{"formula": "cubic HfScIr2", "sg": "Pm-3m", "xc": "DFT-LDA", "remark": "doubtful: it includes the strain energy of another functional's geometry", "E − E(Fm-3m ordering) [meV/atom]": 4.647}
{"formula": "hexagonal Hf3TiP4", "sg": "P-6m2", "case": "ordered, space group P-6m2, 50% unlike pairs", "xc": "PET-OMAD-S (machine-learned potential)", "average volume per atom [Å3/atom]": 17}
{"formula": "tetragonal SbOBr", "sg": "P4/nmm", "case": "+4.5% (001) biaxial strain, out-of-plane dimension fixed", "xc": "HSE12", "computed minimum vertical band gap [eV]": 2.950, "mh* (harmonic average over directions) [m₀]": 0.843}
{"formula": "chalcopyrite CdGeAs2", "sg": "I-42d", "case": "-1.2% biaxial strain in the (100) plane", "xc": "r²SCAN", "strain energy [meV/atom]": 2.110, "mean in-plane stress σ∥ (positive = tensile) [GPa]": -1.091}
{"formula": "LiSc2RuO6", "sg": "C2/m", "xc": "SevenNet-l3i5 (machine-learned potential)", "Voigt–Reuss–Hill shear modulus [GPa]": 24.94, "isotropic Young's modulus in the Voigt–Reuss–Hill (VRH) scheme [GPa]": 66.67, "ν (Hill average)": 0.337, "polycrystalline longitudinal sound velocity [km s⁻¹]": 4.913, "polycrystalline transverse sound velocity [km s⁻¹]": 2.439, "ΘD (elastic) [K]": 359.6}
{"formula": "monoclinic TiNb3Co2Si4", "sg": "C2", "xc": "r²SCAN", "formation enthalpy [eV/atom]": -0.7}
{"formula": "orthorhombic perovskite BiInO3", "sg": "Pna2_1", "case": "(100)-plane biaxial strain: +1.5%", "xc": "GGA-PBEsol", "average volume per atom [Å3/atom]": 14, "expt.": "unstrained BiInO3 (Pna21): volume = 13.99 Å³/atom (diffraction)"}
{"formula": "cubic MnCo2Ge", "sg": "Fm-3m", "case": "(001)-plane biaxial strain: -0.8%", "xc": "TASK", "DOS near EF (about ±0.2 eV) [states/eV per atom]": 0.422, "avg. Fermi velocity vF [10⁵ m/s]": 4.734, "spin polarisation near the Fermi level [%]": 10.65, "largest local spin magnetic moment μ_spin [μB]": 3.503, "expt.": "unstrained MnCo2Ge (L21, Fm-3m): ordered moment = 3.6 μB (for Mn)"}